Formula, Symmetry, System, Method, Remark, Result, expt.
CuInS2, I-42d, on the lattice of CuInSe2, DFT-r2SCAN, -, average nearest-neighbour interatomic distance 2.487 Å; average of the 4 shortest interatomic distances from the S site 2.519 Å, -
S2Se, "C2, no. 5", "ε = +1.5% along [010], all other strain components zero", DD-RSH-CAM, -, computed electronic band gap 2.66 eV, -
Ca2AlBiO6, I4/m, -, DFT-PBEsol, -, formation enthalpy -2.35 eV/atom, -
Ga3In3SSe5, "Cm, no. 8", +1.5% (001) biaxial strain, HSE06+D3(BJ), -, computed lowest direct bandgap 1.482 eV; energy relative to the unstrained structure 2.375 meV atom⁻¹; direction-averaged in-plane stress σip (positive for tension) 0.955 GPa, -
CdHg4S5, "I-4, no. 82", -, DFT-r2SCAN, -, lowest q = 0 optical phonon frequency ν_opt (minus sign if imaginary) 24.27 cm-1; mean phonon thermal conductivity κph at a temperature of 300 K 0.639 W m-1 K-1; 300 K lattice thermal conductivity (LTC) transverse to the c axis 0.678 W m-1 K-1; c-axis phonon thermal conductivity κph at T = 300 K 0.560 W m-1 K-1; directionally averaged lattice thermal conductivity at 300 K without isotope scattering 0.640 W m-1 K-1, -
AgBiSr, "I4_1md, no. 109", P = 1 GPa, DFT-PBEsol, -, lowest q = 0 optical phonon frequency ν_opt (minus sign if imaginary) 23.78 cm-1, -
MgRuSn, "Pmmm, no. 47", -, DFT-HSE06, -, computed electronic band gap 0.00 eV, -
GaPdSc, "P-6m2, no. 187", -, BEEF-vdW, -, mean atomic volume 17.9 Å3/atom, -
zinc-blende MgTe, -, uniaxial strain ε = +1% along [001], LAK, -, mean atomic volume 34.7 Å3/atom, unstrained MgTe (P63mc): volume 32.42 Å³/atom (diffraction)
CaPb2S5Sn2, "Imm2, no. 44", -, DFT-HSE06, -, mean atomic volume 25.3 Å3/atom, -
Cu6PdRh, "P4/mmm, no. 123", with the lattice vectors of RhNiCu6, GAM, doubtful, density of states N(E) averaged over approximately EF ± 0.2 eV 0.616 states/eV per atom, -
Cl5Fr2Na3, "C2/m, no. 12", -, DFT-r2SCAN, -, low-frequency dielectric constant 6.3, -